Computed values

AgAlTe2 [R-3m], (11-20) face, d_slab = 6.1 Å by DFT-r2SCAN -> calculated bandgap energy 0.0 eV; vs experiment: bulk AgAlTe2 (I-42d): band gap = 2.27 eV (300 K, room-temperature measurement quoted from Tell et al.)